Computed values

Meep, on r²SCAN+U with the gap of HSE06 predicts that CaCr3(P2O7)2 (P21/c) has a wire-grid extinction ratio at 193 nm of 1.6 dB and a wire-grid transmittance at 193 nm of 87 %.
Measurements on KCdZn2(BO3)2F (P-31c) find a volume of 12.81 Å³/atom (295 K, diffraction). r²SCAN+rVV10 gives KCdZn2(BO3)2F (P-31c) a volume of 12.5 Å³ per atom.
r²SCAN+U predicts that Zn2Ni3O8 (C2/m) has a bulk modulus of 172 GPa.
DFT (r2SCAN) gives the (10-11) face of Y5Ge3C (P63/mcm) (remark: perhaps lowered by a distortion) a surface energy of 1.12 J/m².
TASK gives Cd2SiS4 (I-4) a computed excess of the least direct gap over the band gap in TASK of 0.29 eV.
r²SCAN+rVV10 with independent particles and HSE06's gap predicts that K2AgIrBr6 (P-3m1) has a Abbe number of 18.5, a spread of the onset of absorption between polarisations of 0.04 eV, an electronic permittivity by independent particles of 3.71, a limiting solar efficiency of a film 500 nm thick of 3.1 % and an absorption coefficient at 589 nm of 0.00 per μm.
DFT (r2SCAN) predicts that Ag2BeSiTe4 (I-4) has an electronic permittivity by r2SCAN of 9.07.
Boltzmann transport at a constant relaxation time (r²SCAN's bands fitted to HSE06's, with spin-orbit coupling) gives Ga4SnSb2Te (I-42m) (temperature: 600, bands: hse06, doping: 19) a Seebeck coefficient with 10¹⁹ holes per cm³ at 600 K from the bands alone of 305 μV/K, a conductivity mass with 10¹⁹ holes per cm³ at 600 K of 0.36 mₑ, a complexity factor with 10¹⁹ holes per cm³ at 600 K of 1.8, a peak power factor with holes at 600 K for 10 fs of 14.3 μW/(cm K²), a peak power factor with holes at 600 K for 10 fs along the best axis of 14.5 μW/(cm K²) and a ratio of the best axis's peak power factor with holes at 600 K to the worst axis's at that doping of 1.0.